Computed values

Q: What does HSE12s+SOC give for the (10-10) facet of CdZn2Se3 in P31m (6.1 Å thick film)?
A: The electron affinity is 3.47 eV.

Q: What does DFT-HSE06 give for Ta substituting for Lu in scheelite-type LuVO4 in I41/a (1 in 4) (remark: doubtful)?
A: The theoretical widest gap near the Fermi level is 1.078 eV.
Experimentally, undoped LuVO4 (I41/amd) has a band gap of 3.87 eV (luminescence excitation spectra).

Task: estimate the rVV10 result for the Sb_Te defect (next to 3 Al) in Ga3AlTeSe3 in P3m1 (1-in-6 replacement).
Answer: theoretical gap between filled and empty levels 0.000 eV

Task: estimate the DFT (LDA) result for the (001) surface of Cs2IrOCl5 in Cmcm (17.3 Å film).
Answer: net magnetic moment 0.22 μB per atom